| compound | symmetry | case | theory | remark | result | measured |
|---|---|---|---|---|---|---|
| GaAl2Sb3 | #9 | - | HSE06 | - | computed widest band gap in the vicinity of the Fermi level 1.550 eV; computed gap between the highest occupied and lowest unoccupied levels 1.550 eV | - |
| Pb5SnTe6 | #10 | - | HSE06 | - | computed widest band gap in the vicinity of the Fermi level 0.896 eV; computed gap between the highest occupied and lowest unoccupied levels 0.896 eV | - |
| PtPbBi6I12 | R-3 | Br substituting for I (3-fold site), 1 in 24 | mTASK | - | computed widest band gap in the vicinity of the Fermi level 1.995 eV; computed gap between the highest occupied and lowest unoccupied levels 1.995 eV | - |
| 2H-copper aluminum dioxide | - | Pt-on-Cu substitution (Pt_Cu), 1 out of 8 | PBEsol | - | computed widest band gap in the vicinity of the Fermi level 1.386 eV; computed gap between the highest occupied and lowest unoccupied levels 0.000 eV | - |
| Ba5Nb4O15 | #164 | Al-on-Nb substitution (Al_Nb) (3-fold site), 1 out of 4 | HSE06 | doubtful | computed widest band gap in the vicinity of the Fermi level 1.742 eV | undoped Ba5Nb4O15 (P-3m1): band gap = 3.59 eV (powder, UV-vis diffuse reflectance) |
| monoclinic nickel tungsten oxide | - | - | HSE06 | not the ground state | computed widest band gap in the vicinity of the Fermi level 3.612 eV; computed gap between the highest occupied and lowest unoccupied levels 3.612 eV; highest spin moment of any atom 1.757 μ_B | optical gap = 3.0 eV (from a Tauc plot that assumes an indirect gap, at room temperature, by optical absorption, on a platelet of compacted powder), ordered moment = 2.25 μB (for Ni, by neutron diffraction, on a single crystal) |
| alpha-Ga4GeO8 | C2/m | S substituting for O (next to 1 Ga and 2 Ge), 1 in 24 | r2SCAN | - | computed widest band gap in the vicinity of the Fermi level 2.838 eV; computed gap between the highest occupied and lowest unoccupied levels 2.838 eV | - |
| Ba3NiO4 | #167 | Mn-on-Ni substitution (Mn_Ni), 1 out of 4 | DD-r²SCANH | - | computed widest band gap in the vicinity of the Fermi level 3.190 eV; computed gap between the highest occupied and lowest unoccupied levels 3.190 eV; net μ_spin per cell 11 μ_B; highest spin moment of any atom 3.942 μ_B | - |
| NaCNS | #62 | P-on-S substitution (P_S), 1 out of 8 | HSE06 | - | computed widest band gap in the vicinity of the Fermi level 2.825 eV; computed gap between the highest occupied and lowest unoccupied levels 1.489 eV; net μ_spin per cell 1 μ_B; highest spin moment of any atom 0.203 μ_B | - |
| ZrGeO4 | C2/c | - | DD-RSH-CAM | - | computed widest band gap in the vicinity of the Fermi level 6.993 eV; computed gap between the highest occupied and lowest unoccupied levels 6.993 eV | - |
| Ag2MnF5 | C2/c | Hg substituting for Ag, 1 in 8 | HSE06 | - | computed widest band gap in the vicinity of the Fermi level 1.670 eV; computed gap between the highest occupied and lowest unoccupied levels 1.670 eV; net μ_spin per cell 1 μ_B; highest spin moment of any atom 3.461 μ_B | - |
| Ba5In4S7Te4 | Imm2 | - | DD-RSH-CAM+SOC | - | computed widest band gap in the vicinity of the Fermi level 2.296 eV; computed gap between the highest occupied and lowest unoccupied levels 2.296 eV | band gap = 2.13 eV (optical absorption edge) |
| monoclinic barium carbonate | - | Ge-on-C substitution (Ge_C), 1 out of 8 | DSH | - | computed widest band gap in the vicinity of the Fermi level 7.374 eV; computed gap between the highest occupied and lowest unoccupied levels 7.374 eV | - |
| Bi2Sb4S4Te5 | - | Sn-on-Bi substitution (Sn_Bi) (next to 2 S and 4 Te) in a sheet, 1 out of 4 | HISS | - | computed widest band gap in the vicinity of the Fermi level 0.684 eV; computed gap between the highest occupied and lowest unoccupied levels 0.214 eV; highest spin moment of any atom 0.149 μ_B | - |
| RuPb3O6 | #36 | neutral H interstitial (H_i), 40-atom host supercell | r²SCANh | - | computed widest band gap in the vicinity of the Fermi level 0.692 eV; computed gap between the highest occupied and lowest unoccupied levels 0.692 eV; net μ_spin per cell 7 μ_B; highest spin moment of any atom 0.922 μ_B | - |
| SrPbTi2O6 | #12 | neutral O-site vacancy (V_O) (site 6 of 6), 40-atom host supercell | HSE06 | - | computed widest band gap in the vicinity of the Fermi level 1.927 eV; computed gap between the highest occupied and lowest unoccupied levels 1.746 eV | Pb0.5Sr0.5TiO3 (alloy): optical gap = 3.55 eV (film) |